Simulation summary

Fe15V2Y2 [R-3m]
functional: DFT (r2SCAN)
volume: 13.9 Å³/atom

UPa3Na4N8 [R-3m]
functional: DFT (r2SCAN)
volume: 15.4 Å³/atom

C4H5NO2S2 [P212121]
functional: r2SCAN+rVV10
volume: 10.6 Å³/atom
experiment: volume 11.33 Å³/atom (296 K, diffraction)

Nb [P-1]
functional: DFT (r2SCAN)
volume: 18.6 Å³/atom
experiment: Nb (Im-3m): volume 18.07 Å³/atom (diffraction)

FeMnFrF6 [Imma]
functional: r2SCAN+U
volume: 16.8 Å³/atom

Sr3ScP3 [Pnma]
functional: r2SCAN+rVV10
volume: 27.6 Å³/atom

CeFrS2 [R-3m]
functional: r2SCAN+rVV10
volume: 32.3 Å³/atom

SnLa6Sb5 [C2/m]
functional: r2SCAN+rVV10
volume: 34.8 Å³/atom

ZnAu3Mg5 [P63/mcm]
functional: DFT (r2SCAN)
volume: 18.0 Å³/atom

Cu4Au3Al [Immm]
functional: DFT (r2SCAN)
volume: 14.1 Å³/atom

Ba3Au [Pnma]
functional: DFT (r2SCAN)
volume: 48.5 Å³/atom

KTlFeBr5 [C2/c]
functional: r2SCAN+U+rVV10
volume: 34.1 Å³/atom